{"formula": "WC-type niobium mononitride", "sg": "P-6m2", "xc": "GGA-PBEsol", "remark": "doubtful: it relaxed to a cell whose proportions differ from the given one's by over 8%", "incompressibility [GPa]": 339, "lab value": "NbN (hexagonal epsilon, P63/mmc): bulk modulus = 373 GPa (ceramic, 300 K, ultrasonic measurements)"}
{"formula": "ordered Sn₀.₅Ge₀.₅S₀.₅Te₀.₅", "sg": "Pm", "xc": "rVV10", "incompressibility [GPa]": 27}
{"formula": "VMo₈", "sg": "I4/mmm", "xc": "GGA-PBEsol", "incompressibility [GPa]": 272}
{"formula": "Ba₂SrAlO", "sg": "P4/mmm", "xc": "HISS", "incompressibility [GPa]": 37}
{"formula": "Ga5As3Se3", "sg": "Pmm2", "xc": "GGA-PBEsol", "incompressibility [GPa]": 47}
{"formula": "Sr4Se3Te", "sg": "I4/mmm", "xc": "PET-OMAD-S (machine-learned potential)", "incompressibility [GPa]": 45}
{"formula": "TiRhPtZn", "sg": "I-4m2", "xc": "MACE-MPA-0 (machine-learned potential)", "incompressibility [GPa]": 195}
{"formula": "La₂RhNiB₂N₂", "sg": "P-4m2", "xc": "HSE", "incompressibility [GPa]": 169}